| formula | symmetry | case | experiment | method | remark | result |
|---|---|---|---|---|---|---|
| BiSSbTe$_{2}$ | No. 160 | - | - | PET-MAD-S 1.6+D3(BJ) (machine-learned potential) | - | stiffness matrix element C44 19.92 GPa |
| Pt$_{2}$S$_{2}$SeTe | No. 156 | neutral Pt antisite on the Se site (PtSe), 24-atom cell, μ$_{i}$ = μ$_{i}$(pure element) | - | PET-MAD-S 1.6 (machine-learned potential) | doubtful: it includes the strain energy of another functional's geometry | defect formation enthalpy ΔH$_{f}$ 1.3 eV |
| O$_{2}$Ti | No. 62 | O-site N (NO) (2-fold site), 12.5% N doping | undoped O2Ti (phase not stated): band gap 3.0 eV (298 K) | GGA-PBE | - | calculated max. energy gap near E$_{F}$ 1.283 eV; calculated HOMO-LUMO energy gap ΔE$_{HL}$ 0.000 eV |
| Al$_{5}$GaP$_{4}$Sb$_{2}$ | No. 8 | Al-site Mg (MgAl) (site 3 of 5), 20% Mg doping | - | LDA | - | calculated HOMO-LUMO energy gap ΔE$_{HL}$ 0.000 eV |
| AlZr$_{3}$ | - | slab cut parallel to the (0001) plane, thickness ~10 Å, Na replacing the outermost Zr atoms | - | GGA-PBEsol | - | mean NN distance 2.960 Å; thickness d from the bottommost to the topmost atom 8.312 Å; nearest-neighbour separation between a substitutional atom and the host film 3.121 Å |
| In$_{2}$SeTe | No. 8 | two-dimensional crystal, 2-layer slab | - | HSE06@PBE | - | calculated minimum direct energy gap 1.496 eV |
| PdPtSi$_{2}$ | No. 31 | (100) surface, 7.1 Å thick | - | GGA-PBE | - | workfunction 4.8 eV |
| GeN$_{8}$Si$_{5}$ | No. 9 | N-site C (CN) (site 8 of 8), sublattice concentration 1/16 | - | r²SCAN | - | net magnetic moment of the simulation cell (spin only) 0.999 μ_B; maximum spin magnetic moment on a single atom 0.394 μ_B |
| GeN$_{4}$Sn$_{2}$ | No. 11 | - | - | HSE | - | calculated minimum direct energy gap 1.891 eV |
| S$_{3}$SeTa$_{2}$ | - | two-dimensional crystal | - | GGA-PBEsol | - | E$_{f}$ -1.0 eV atom⁻¹ |
| LaRu$_{3}$Si$_{2}$ | No. 191 | - | a = 5.676, c = 3.558 Å (powder XRD at room temperature) | GGA-PBEsol | - | lattice parameter a 5.597 Å; c 3.621 Å; density 8.424 g/cc; mean NN distance 2.561 Å; mean nearest-neighbour (NN) distance of silicon for a coordination number of 6 2.426 Å |
| In$_{2}$O$_{9}$Sc$_{4}$ | No. 8 | - | - | AM05 | doubtful: it includes the strain energy of another functional's geometry | mixing energy relative to In$_{2}$O$_{3}$ and Sc$_{2}$O$_{3}$ in the C2/m structure 25.42 meV atom⁻¹ |